Simulation summary

When rutile-type ZnF2 is calculated with optB88-vdW (remark: without LO-TO splitting), the highest-frequency Γ mode without LO–TO splitting is 501 cm⁻¹. Measurements on it find a highest zone-centre phonon of 522 cm⁻¹ (rutile, single crystal, B2g mode). We ran revPBE on gahnite (ZnAl2O4) (remark: without LO-TO splitting) and found that its highest-frequency Γ mode without LO–TO splitting is 725 cm⁻¹. In experiments on it, the highest zone-centre phonon is 758 cm⁻¹ (single crystal, Raman). We ran r²SCAN+D3 on Td-WTe2 (remark: without LO-TO splitting) and found that its highest-frequency Γ mode without LO–TO splitting is 240 cm⁻¹. When calcite-type FeBO3 is calculated with HSE06 (remark: without LO-TO splitting), the highest-frequency Γ mode without LO–TO splitting is 1248 cm⁻¹. We ran PBE on tetragonal ErPO4 (remark: without LO-TO splitting) and found that its highest-frequency Γ mode without LO–TO splitting is 1017 cm⁻¹. When ErPO4 (I41/amd) is measured, the highest zone-centre phonon is 1060 cm⁻¹ (single crystal, 295 K, polarised Raman scattering). We ran BLYP on chalcopyrite ZnSnP2 (I-42d) (remark: without LO-TO splitting) and found that its highest-frequency Γ mode without LO–TO splitting is 316 cm⁻¹. We ran revPBE+D3 on rock salt YbS (remark: without LO-TO splitting) and found that its highest-frequency Γ mode without LO–TO splitting is 247 cm⁻¹. Experiment gives YbS (Fm-3m) a zone-centre TO phonon of 203 cm⁻¹ (77 K, IR). When rock salt MnO is calculated with B3LYP (remark: without LO-TO splitting), the highest-frequency Γ mode without LO–TO splitting is 220 cm⁻¹. Experimentally, it has a highest zone-centre phonon of 293.6 cm⁻¹ (rhombohedrally distorted rock salt, type-II antiferromagnetic, single crystal, 4.3 K, inelastic neutron scattering). We ran revPBE+D3 on spinel ZnMn2O4 (remark: without LO-TO splitting) and found that its highest-frequency Γ mode without LO–TO splitting is 648 cm⁻¹. In the lab, ZnMn2O4 (I41/amd) shows a highest zone-centre phonon of 679 cm⁻¹ (tetragonal spinel, ceramic, 300 K, micro-Raman scattering). When tetragonal KHF2 is calculated with r2SCAN (remark: without LO-TO splitting), the highest-frequency Γ mode without LO–TO splitting is 1365 cm⁻¹. When KHF2 (I4/mcm) is measured, the highest zone-centre phonon is 1450 cm⁻¹ (infrared absorption between 90 and 293 K). We ran PBE0 on zinc-blende CdTe (F-43m) (remark: without LO-TO splitting) and found that its highest-frequency Γ mode without LO–TO splitting is 136 cm⁻¹. In the lab, it shows a highest zone-centre phonon of 141 cm⁻¹ (Raman scattering). When rock salt CrN (Fm-3m, No. 225) is calculated with r²SCAN+rVV10 (remark: without LO-TO splitting), the highest-frequency Γ mode without LO–TO splitting is 393 cm⁻¹. Experiment gives CrN (Fm-3m) a highest zone-centre phonon of 403 cm⁻¹ (film, 300 K, far-infrared ellipsometry). When huanzalaite (MgWO4) is calculated with r²SCAN0 (remark: without LO-TO splitting), the highest-frequency Γ mode without LO–TO splitting is 963 cm⁻¹. When it is measured, the highest zone-centre phonon is 916.8 cm⁻¹ (wolframite, highest Raman-active mode (Ag); infrared modes not listed, Raman spectroscopy). When rock-salt NbC (Fm-3m) is calculated with LAK (remark: without LO-TO splitting), the highest-frequency Γ mode without LO–TO splitting is 502 cm⁻¹. Measurements on NbC (Fm-3m) find a zone-centre TO phonon of 17 THz, or 567 cm⁻¹ (zone-centre optical mode, TO and LO not distinguished). We ran r2SCAN on orthorhombic NdGaO3 (remark: without LO-TO splitting) and found that its highest-frequency Γ mode without LO–TO splitting is 695 cm⁻¹. When mercury chloride (HgCl) (I4/mmm, No. 139) is calculated with optB86b-vdW (remark: without LO-TO splitting), the highest-frequency Γ mode without LO–TO splitting is 259 cm⁻¹. In the lab, it shows a highest zone-centre phonon of 270 cm⁻¹ (A1g symmetric Hg-Cl stretch, Raman). When rock salt CaS is calculated with r²SCAN-L (remark: without LO-TO splitting), the highest-frequency Γ mode without LO–TO splitting is 231 cm⁻¹. Experimentally, it has a highest zone-centre phonon of 229 cm⁻¹ (single crystal, infrared reflection). We ran PBEsol on cubic ZrO2 (remark: without LO-TO splitting) and found that its highest-frequency Γ mode without LO–TO splitting is 566 cm⁻¹. Experiment gives ZrO2 (monoclinic, P21/c) a highest zone-centre phonon of 753 cm⁻¹ (powder, Raman spectroscopy). When Ba2CuTeO6 (C2/m, No. 12) is calculated with AM05 (remark: without LO-TO splitting), the highest-frequency Γ mode without LO–TO splitting is 652 cm⁻¹. We ran RPBE on tantalum aluminum carbide (Ta4AlC3) (P6_3/mmc, No. 194) (remark: without LO-TO splitting) and found that its highest-frequency Γ mode without LO–TO splitting is 693 cm⁻¹. In the lab, Ta4AlC3 (P63/mmc) shows a highest zone-centre phonon of 685 cm⁻¹ (α, highest Raman-active mode, E1g, Raman spectroscopy). We ran r²SCAN+D4 on B1 KBr (remark: without LO-TO splitting) and found that its highest-frequency Γ mode without LO–TO splitting is 119 cm⁻¹. Measurements on KBr (Fm-3m) find a highest zone-centre phonon of 115 cm⁻¹ (film, far-infrared transmission). We ran vdW-DF-cx on Li3NiCoMnO6 (C2, No. 5) (remark: without LO-TO splitting) and found that its highest-frequency Γ mode without LO–TO splitting is 580 cm⁻¹. When orthorhombic Ta3N5 is calculated with B3LYP (remark: without LO-TO splitting), the highest-frequency Γ mode without LO–TO splitting is 890 cm⁻¹. Experiment gives Ta3N5 (orthorhombic Ta3N5, Cmcm) a highest zone-centre phonon of 910 cm⁻¹ (film, 300 K, Raman spectroscopy). We ran revPBE on spinel ZnCr2O4 (remark: without LO-TO splitting) and found that its highest-frequency Γ mode without LO–TO splitting is 630 cm⁻¹. In the lab, it shows a highest zone-centre phonon of 688 cm⁻¹ (cubic spinel, single crystal, 300 K, Raman scattering).